Q: What does PET-MAD-S 1.6 (machine-learned potential) give for beta-silicon nitride?
A: The average lattice thermal conductivity at room temperature is 164.8 W/(m·K), the κ$_{lat}$ ⊥ c at room temperature is 109.2 W/(m·K), the lattice thermal conductivity parallel to c (300 K) is 276.2 W/(m·K) and the average κ$_L$ at room temperature (isotopically pure) is 172.7 W/(m·K).
Measurements on Si3N4 (P63/m) find a thermal conductivity of 20 W/(m K) (ceramic, 300 to 1260 K, hot-pressed, mean over range), a thermal conductivity of 69 W/(m K) (in the basal plane, 300 K) and a thermal conductivity of 180 W/(m K) (β, along c, from thermal diffusivity).

Q: What does hybrid DFT (HSE06) give for Cs$_3$AgMoWO$_8$ (space group P3m1)?
A: The atomic volume is 21.2 Å³ per atom.

Q: What does DFT (r2SCAN) give for LaPd$_2$Pt$_2$Ag (space group Imm2)?
A: The heat of formation is -0.69 eV/atom.

Task: estimate the WC result for HfTiSnO$_6$ (space group P312).
Answer: electron band mass 0.79 m_0

Task: estimate the BEEF-vdW result for AuPS$_2$ (space group Pm) (remark: doubtful).
Answer: hole effective mass m$_h$* harmonically averaged over directions 0.955 m_0

Task: estimate the DFT (r2SCAN) result for GdTaO4 (space group P2/c) (-2% biaxial strain in the (001) plane).
Answer: magnetization M 1.17 μB per atom
Measurements on unstrained GdTaO4 (C2/c) find a saturation moment per atom of 1.147 μB (powder, saturating magnetisation at 2 K and 9 T).

Task: estimate the MS0 result for TiWAl (space group I4mm).
Answer: electronic density of states near the Fermi level (within about 0.2 eV) 1.030 states/eV per atom and average v$_F$ 2.397 10⁵ m/s

Q: What does BLYP give for wurtzite-derived Mg$_2$PN$_3$ (-1% uniaxial strain along [001])?
A: The calculated bandgap is 3.69 eV.
In the lab, unstrained Mg2PN3 (Cmc21) shows a band gap of 5.3 eV (powder, N K-edge X-ray emission and absorption spectroscopy).

Task: estimate the PBEsol+D3(BJ) result for NaYOsH6 (space group F-43m).
Answer: G$_{VRH}$ 51.18 GPa, VRH-averaged elastic modulus E 126.3 GPa, elastic tensor component C$_{11}$ 145.7 GPa, elastic tensor component C$_{12}$ 45.64 GPa and elastic tensor component C$_{44}$ 51.95 GPa

Q: What does PET-OMAD-S (machine-learned potential) give for LaMoN$_3$ (space group P2$_1$/m)?
A: The atomic volume is 16.9 Å³ per atom.

Q: What does DFT-LDA give for PtAg$_2$CuAl$_4$ (space group P3m1)?
A: The atomic volume is 15.3 Å³ per atom.

Task: estimate the PET-OMat-S (machine-learned potential) result for CuAu-ordered Ga$_2$AsP (1 + 1 superlattice).
Answer: atomic volume 22.3 Å³ per atom